Crystal; Symmetry; System; Theory; Remark; Result; expt.
La4ZnAg2Ga; R-3m, No. 166; 100% unlike-species pairs, R-3m ordering; r2SCAN; -; volume 27.4 Å³/atom; -
Sr2CuFeO3Se; P4/nmm, No. 129; -; PBEsol; -; "density of states within about 0.4 eV of the Fermi level 0.390 states/eV per atom; spin polarisation near the Fermi level -63.48 %; largest spin moment on one atom 3.402 μB"; ordered moment = 4.07 μB (for Fe, 1.5 K, neutron powder diffraction)
SiTe; Cmc21; +0.75% uniaxial strain along [001]; r²SCAN+rVV10; -; volume 28.9 Å³/atom; -
Zr3S2Se2Te2; P-3m1; P-3m1 order with 0% unlike pairs; r²SCAN+D3(BJ); -; "density of states within about 0.4 eV of the Fermi level 0.211 states/eV per atom; energy relative to the P3m1 order with 33% unlike pairs -4.860 meV/atom"; -
monoclinic yttria; C2/m, No. 12; -; r2SCAN; -; "shortest distance from O to its first shell of neighbours 2.186 Å; longest distance from O to its first shell of neighbours 2.710 Å"; -
Y3NiZn2Al3; P-62m; -; PBEsol; -; volume 19.0 Å³/atom; -
NbPdSi; Pnma, No. 62; +2.4% (010) biaxial strain; PBEsol; -; volume 15.1 Å³/atom; -
UAsS; I4/mmm; -; PBEsol; -; "density of states within about 0.2 eV of the Fermi level 1.643 states/eV per atom; spin polarisation near the Fermi level 74.94 %; largest spin moment on one atom 1.791 μB"; UAsS (P4/nmm): ordered moment = 1.24 μB (for U, 4 K, neutron powder diffraction)
ordered Sb2Se0.25S1.25Te1.5; Pm, No. 6; -; r²SCAN+D3(BJ); doubtful: the gap is so narrow that the bands may be inverted; electron effective mass 0.21 m_e; -
V10Ru; C2/m, No. 12; +2% (001) biaxial strain; r2SCAN; -; "lattice constant a 12.46 Å; lattice constant b 4.324 Å; lattice constant c 6.322 Å; density 6.913 g/cm³; mean distance to the nearest neighbour 2.469 Å; shortest distance from V to its first shell of neighbours 2.418 Å"; -
Mg3Cu3P4; P-43m, No. 215; -; r²SCAN+D3(BJ); -; density of states within about 0.2 eV of the Fermi level 0.502 states/eV per atom; -
MgFePd6; P4/mmm, No. 123; +2% (001) biaxial strain; PET-OMat-S (machine-learned potential); -; "energy relative to the unstrained cell 4.086 meV/atom; mean in-plane stress, positive in tension 2.130 GPa"; -